Simulation summary

Formula; Space group; Theory; Remark; Result; measured
I7SiTaTe; C2/m, #12; r²SCAN+D4; -; net magnetic moment μ 0.00 Bohr magnetons per atom; -
Th3Pd2Ga9; Immm; r2SCAN; -; mean atomic volume 19.4 Å^3/atom; -
TbVO4; I41/amd; r2SCAN; 4f moments left out; net magnetic moment μ 0.00 Bohr magnetons per atom; -
CaCuS3Sc; P21/m, #11; HSEsol; -; net magnetic moment μ 0.00 Bohr magnetons per atom; -
Co2O8Pt3; R-3m, #166; r²SCAN+U; -; mean atomic volume 11.7 Å^3/atom; -
Mn3O4Sr; Pmmm, #47; r²SCAN+U; -; density ρ 5.24 g/cm^3; -
B2IrOs7; P3m1, #156; PBE; -; E_f -0.05 eV per atom; -
AcCl6La; P-6, #174; HSE06; -; calculated bandgap energy 6.02 eV; -
RhSc2; I4/mcm, #140; the RPA on formation and cohesion (on PBEsol's orbitals); -; "energy of formation from the elements within the RPA -0.67 eV per atom; cohesive energy E_coh from ACFDT-RPA 4.89 eV per atom"; -
Cl6MoW; P-31m, #162; r²SCAN+U+rVV10; -; "density ρ 4.03 g/cm^3; energy relative to competing phases 41 meV/atom"; -
KBaNb2Se6; P-6m2; r²SCAN+rVV10; -; mean atomic volume 26.6 Å^3/atom; -
F4NaW; C2/c, #15; r2SCAN; -; "maximum on-site magnetic moment 0.48 μB; spontaneous magnetization 0.00 T; lowest energy among non-FM spin configurations, referenced to FM -101 meV per magnetic atom"; -
Li2LuO4Sc; P21/m, #11; r2SCAN; -; high-frequency dielectric constant ε∞ (r2SCAN) 3.75; -
Pt3Ge; P4/mbm; r2SCAN; -; net magnetic moment μ 0.00 Bohr magnetons per atom; -
CoCrFeGe; I-4m2, #119; r2SCAN; -; net magnetic moment μ 0.00 Bohr magnetons per atom; CoCrFeGe (F-43m): saturation moment per atom = 0.75 μB (polycrystal, 5 K, M(H) in a PPMS)
C2CoLu; Amm2, #38; r2SCAN; -; E_f -0.37 eV per atom; -
Cl2F4K3Ti; I-4m2, #119; r²SCAN+U; -; "density ρ 2.31 g/cm^3; energy relative to competing phases 70 meV/atom"; -
Co4GeMn2W; I41/amd, #141; r2SCAN; -; "maximum on-site magnetic moment 3.42 μB; spontaneous magnetization 1.42 T; abs(P(EF)) 76 %; lowest energy among non-FM spin configurations, referenced to FM 228 meV per magnetic atom"; -
LiNNi; P4/mmm, #123; r2SCAN; -; E_f -0.14 eV per atom; -
AuCl2Tl; Cmme, #67; r2SCAN; -; mean atomic volume 29.6 Å^3/atom; -
CsFeS3Sn; Fmm2, #42; r²SCAN+rVV10; -; "density ρ 4.08 g/cm^3; energy relative to competing phases 42 meV/atom; atomisation energy per atom 3.93 eV per atom"; -
As3CeRh5; Cmcm, #63; PBE; -; mean atomic volume 17.4 Å^3/atom; -
BrClPd; P-1, #2; HSE06; -; calculated smallest valence-to-conduction band separation at the same k-point 2.42 eV; -
CdNiAlO4; C2/c; r²SCAN+U; -; "maximum on-site magnetic moment 1.04 μB; spontaneous magnetization 0.00 T; lowest energy among non-FM spin configurations, referenced to FM -2 meV per magnetic atom"; -